Computed values

## CsGeN (P4/nmm)
WC results
remark: doubtful: the cells may differ in a second way, such as a distortion that only some of them made, so their differences needn't come from the stated change
mean electron effective mass: 1.59 electron masses

## AuCu4 (I4/mmm)
PBEsol results
volume: 12.6 Å³ per atom

## BaLuO6I (P312)
r2SCAN results
volume: 16.5 Å³ per atom

## Si6H18F2N2Pd (C2/m)
HSE06 results
remark: doubtful: the step to a band edge, which was taken from another method's bands, may not hold here
calculated smallest direct gap: 4.209 eV

## FePdNi6 (P4/mmm)
r2SCAN results
longitudinal speed of sound in a polycrystal: 5.896 km/s
transverse speed of sound in a polycrystal: 3.109 km/s
elastic Debye temperature: 461.1 K

## RhNi (I41/amd)
optPBE-vdW results
density of states within about 0.2 eV of the Fermi level: 1.765 states/eV per atom
mean Fermi velocity: 2.391 10⁵ m/s

## MoIr2Co (Amm2)
LDA results
remark: doubtful: it includes the strain energy of another functional's geometry
formation energy: -0.26 eV per atom

## TiV2Ge2 (P4/mbm)
PBEsol results
formation energy: -0.46 eV per atom

## TiMoCu4Ag2 (P-4m2)
PBEsol results
formation energy: 0.42 eV per atom

## AgGa3AsPSe2 (P2), P2 order
r2SCAN results
volume: 23.1 Å³ per atom

## Sc3GeN (Pm-3m), at 12 GPa
N12 results
volume: 14.6 Å³ per atom

## BaRhIrSn2 (I-4m2), (100) biaxial strain, ε = -1.2%
LDA results
density of states within about 0.2 eV of the Fermi level: 0.461 states/eV per atom

## ordered Ta0.5Nb0.5W3 (P4/mmm)
r2SCAN results
lattice constant a: 4.527 Å
lattice constant c: 6.385 Å
density: 17.47 g/cm³
mean distance to the nearest neighbour: 2.769 Å
shortest distance from W to its first shell of neighbours: 2.768 Å
longest distance from W to its first shell of neighbours: 2.771 Å

## Zr3Pd2NiAl3 (P-62m), uniaxially strained by -0.5% along [11-20]
TASK results
calculated band gap: 0.00 eV

## NaHF2 (R-3m)
RPA@r2SCAN results
remark: doubtful: it includes the strain energy of another functional's geometry
formation energy: -2.35 eV per atom
expt.: formation enthalpy -920.1 kJ/mol, or -2.384 eV/atom (298.15 K, National Bureau of Standards evaluation of thermochemical data)

## MgBi (P63/mmc)
r2SCAN results
volume: 27.9 Å³ per atom